[LDA] (010) PdTiSi2 surface in No. 26, 9.5 Å film: work function = 4.73 eV
[GGA-PBE] In6AlGaTe8 in Amm2: volume = 33.1 Å³ per atom
[GGA-PBE] silicon(IV) oxide in No. 182, neutral missing O atom (V_O) (site 2 of 2), 36-atom cell: computed widest gap near the Fermi level = 5.333 eV, computed gap between filled and empty levels = 5.333 eV; vs measured: undoped SiO2 (amorphous, fused silica): band gap = 9.0 eV (298 K)
[r²SCAN] ThCr2Si2-type Pd2LaAs2, Au replacing Pd (Au_Pd), 1 in 10: density of states within about 0.4 eV of the Fermi level = 0.323 states/eV per atom
[LDA] Ni2In3, (0001) film, about 10 Å thick, with Ge for the outermost In: mean distance to the nearest neighbour = 2.503 Å, height between the outermost atoms = 8.340 Å, distance from a replaced site to the nearest atom of the rest of the film = 2.383 Å
[GGA-PBEsol] In3PAsSb in No. 8: lowest optical phonon at the zone centre (negative if imaginary) = 44.28 cm⁻¹
[r²SCAN] (010) Ni2GeSi surface in No. 26, 5.6 Å film: density of states within about 0.2 eV of the Fermi level = 0.616 states/eV per atom
[GGA-PBEsol] YGa2 in P6/mmm, neutral Ga interstitial, 24-atom cell, Y-rich: formation energy = 1.95 eV
[GGA-PBEsol] HfWN2 in P-6m2, O substituting for N, 12.5% O: density of states within about 0.4 eV of the Fermi level = 0.305 states/eV per atom
[GGA-PBE] (010) NbTaO5 surface in No. 11, 5.7 Å film: electron affinity = 3.72 eV
[optB88-vdW] NiSi in Pmmn, (100) surface, 8.8 Å film (remark: doubtful: it includes the strain energy of another functional's geometry): surface energy = 1.60 J/m²
[WC] AlMoB MAB phase in No. 63: computed band gap = 0.00 eV; vs measured: band gap = 0 eV (a metal, no gap)
[MACE-MPA-0 (machine-learned potential)] TiPbCaSrO6 in No. 82 (remark: doubtful: the cell and its end members may not have kept one structure): energy of mixing from Sr2PbTiO6 and Ca2PbTiO6 in the I4/m structure = -1.848 meV/atom
[r²SCAN] (11-20) Al2PAs surface in No. 160, 7.9 Å film (remark: doubtful: it includes the strain energy of another functional's geometry): surface energy = 0.93 J/m²
[WC] ZnTe in F-43m, (110) surface, 4.4 Å film (remark: doubtful: it includes the strain energy of another functional's geometry): surface energy = 0.35 J/m²; vs measured: surface energy = 0.56 J/m² ((110) face, fracture energy, fracture experiments)
[GGA-PBE] (100) Ag3KSe2 surface in No. 12, 7.5 Å film: surface energy = 0.34 J/m²